{"formula": "cinnabar-type CdTe", "xc": "DFT-PBEsol", "volume [Å³/atom]": 30.3, "experimental value": "CdTe (F-43m): volume = 34.01 Å³/atom (diffraction)"}
{"formula": "trigonal MgBe5S2Te4", "sg": "P3m1", "xc": "r2SCAN+SOC", "volume [Å³/atom]": 21.4}
{"formula": "Heusler ZrRu2Sn", "xc": "DFT-r2SCAN", "volume [Å³/atom]": 16.6}
{"formula": "trigonal InGaNBi", "sg": "P3m1", "xc": "AM05", "volume [Å³/atom]": 22.6}
{"formula": "tetragonal Sc-Zr-Cu-Zn compound ScZrCuZn", "sg": "P4mm", "xc": "MACE-MPA-0 (machine-learned potential)", "volume [Å³/atom]": 17.9}
{"formula": "rhombohedral GeSb2Se4", "sg": "R-3m", "case": "-2.25% [0001] uniaxial strain", "xc": "r2SCAN+rVV10", "volume [Å³/atom]": 25.3}
{"formula": "LaLuSeS", "sg": "Cm", "xc": "PET-MAD-S 1.6 (machine-learned potential)", "volume [Å³/atom]": 23.9}
{"formula": "hexagonal YSF", "sg": "P63mc", "xc": "DFT-r2SCAN", "volume [Å³/atom]": 19.3, "experimental value": "YSF (P63/mmc): volume = 19.88 Å³/atom (diffraction)"}
{"formula": "orthorhombic barium strontium copper arsenide BaSrCuAs2", "sg": "Cmc21", "xc": "rev-vdW-DF2", "volume [Å³/atom]": 28.2}
{"formula": "tetragonal Sn2PbSSeTe", "sg": "I4mm", "xc": "DFT-HSE06", "volume [Å³/atom]": 29.1}
{"formula": "CuAl2-type Ta2Ni", "sg": "I4/mcm", "xc": "MS-PBEl", "volume [Å³/atom]": 15.3, "experimental value": "volume = 15.55 Å³/atom (diffraction)"}
{"formula": "monoclinic Mg2Sn2Se3Te", "sg": "Cm", "case": "-3% isotropic strain within the (100) plane", "xc": "DFT-r2SCAN", "volume [Å³/atom]": 24.9}
{"formula": "trigonal Ba-Ni compound Ba2Ni3", "sg": "P-3m1", "xc": "DFT-r2SCAN", "volume [Å³/atom]": 27.8}
{"formula": "NaMgAs", "sg": "P-6m2", "xc": "mBEEF", "volume [Å³/atom]": 25.3, "experimental value": "NaMgAs (P4/nmm): volume = 23.26 Å³/atom (diffraction)"}
{"formula": "tetragonal silver mercury indium telluride AgHg2InTe4", "sg": "I-42m", "xc": "LC-ωPBE", "volume [Å³/atom]": 32.8}
{"formula": "monoclinic SbTe5", "sg": "P2/m", "xc": "DFT-HSE06", "volume [Å³/atom]": 32.6}
{"formula": "cubic titanium palladium germanide TiPdGe", "sg": "F-43m", "case": "-1.5% isotropic strain within the (110) plane", "xc": "DFT-HSE06", "volume [Å³/atom]": 16.8, "experimental value": "unstrained TiPdGe (P-62m): volume = 15.52 Å³/atom (293 K, diffraction)"}
{"formula": "Hf2CrN", "sg": "P-3m1", "xc": "DFT-PBEsol", "volume [Å³/atom]": 14.6}
{"formula": "monoclinic indium zirconium fluoride In2ZrF6", "sg": "C2/m", "case": "-2% [100] uniaxial strain", "xc": "DFT-PBEsol", "volume [Å³/atom]": 18.8}
{"formula": "Ag2CdSiSTe3", "sg": "Cm", "xc": "r2SCAN+SOC", "volume [Å³/atom]": 28.9}
{"formula": "orthorhombic titanium niobium tungsten phosphide TiNb2WP4", "sg": "Pmm2", "xc": "DFT-HSE06", "volume [Å³/atom]": 15.1}
{"formula": "trigonal strontium aluminum carbide SrAl2C2", "sg": "P-3m1", "case": "+0.8% isotropic strain within the (0001) plane", "xc": "WC", "volume [Å³/atom]": 14.3}
{"formula": "Nb2Ni3RhAl6", "sg": "I4mm", "case": "at 10 GPa", "xc": "SG4", "volume [Å³/atom]": 12.8}
{"formula": "tetragonal barium mercury phosphide Ba2HgP2", "sg": "I4/mmm", "xc": "LAK", "volume [Å³/atom]": 36.8}
{"formula": "cubic vanadium ruthenium silicide VRu2Si", "sg": "Fm-3m", "case": "at a pressure of 10 GPa", "xc": "SevenNet-0 (machine-learned potential)", "remark": "not the ground state", "volume [Å³/atom]": 12.7}
{"formula": "Sr2LaNi", "sg": "P4mm", "xc": "vdW-DF-cx", "volume [Å³/atom]": 32.3}
{"formula": "hexagonal Y-Ag-Al compound YAg2Al", "sg": "P63/mmc", "xc": "DFT-r2SCAN", "volume [Å³/atom]": 20.4}
{"formula": "K2CsOI", "sg": "P4/mmm", "xc": "SevenNet-l3i5 (machine-learned potential)", "volume [Å³/atom]": 35.2}
{"formula": "tetragonal Ta-Pb compound Ta2Pb", "sg": "I4/mmm", "xc": "MACE-MPA-0 (machine-learned potential)", "volume [Å³/atom]": 19.5}
{"formula": "tetragonal barium ruthenium arsenide BaRuAs", "sg": "P4/nmm", "case": "-1% isotropic strain within the (001) plane", "xc": "OFR2", "volume [Å³/atom]": 27.9}
{"formula": "KLi2VO4", "sg": "I-42m", "case": "at 2.5 GPa", "xc": "PET-OMat-S (machine-learned potential)", "volume [Å³/atom]": 12.5}
{"formula": "trigonal ordered In0.5Ga0.5N", "sg": "P3m1", "case": "-1% [0001] uniaxial strain", "xc": "DFT-PBEsol", "volume [Å³/atom]": 13.3}